With HSE06, we obtain for Zn₃BeSe₄ (No. 215) a calculated band-gap energy of 3.05 eV. Calculations on SiB₃₁P₃₂ (No. 160) with r2SCAN+rVV10 yield an atomic volume of 11.8 A^3/atom. With r²SCAN, we obtain for a (100)-oriented surface of HfZr₂ (No. 63) a γ_surf of 1.73 J/m². With r²SCAN, we obtain for a (001)-oriented surface of NbMnCo₂ (No. 44) a γ_surf of 2.25 J/m². Calculations on the Hᵢ defect in ordered AlSb₀.₅As₀.₅ (No. 186) with the study of a defect (r2SCAN+rVV10, against HSE06's band edges) yield an E_f(defect) at E_F = (E_V + E_C)/2 for the most favorable chemical potentials of 1.52 eV. With r²SCAN, we obtain for Y2NiGe3 (Fddd) a density of 6.41 g/cm³, a ΔE vs. competing phases of -2 meV/atom, a cohesive energy of 4.91 eV per atom and an electronic DOS g(E_F) of 0.41 per eV per atom. With r2SCAN+U, we obtain for Cr2MoO6 (P321) an atomic volume of 10.2 A^3/atom. Calculations on HgGaS₂Cl (No. 58) with r2SCAN+rVV10 yield a calculated band-gap energy of 1.58 eV. Calculations on CuInTe₂ (No. 122) with r2SCAN+rVV10 yield a shear elastic modulus of 22 GPa and a Young modulus of 57 GPa. In experiments on CuInTe2 (I-42d), the Young's modulus is 64 GPa (chalcopyrite, ultrasound). Calculations on a (404̄1)-oriented surface of Cu₁₅O₈ (No. 166) with r²SCAN yield a vacuum work function of 5.18 eV. Calculations on CsCuS (Cmcm) with rev-vdW-DF2 yield an atomic volume of 31.1 A^3/atom. Calculations on gamma-Ca2SiO4 (Pnma) with r²SCAN yield a compression modulus of 99 GPa. Experiment gives Ca2SiO4 (P21/c) a bulk modulus of 103 GPa (powder).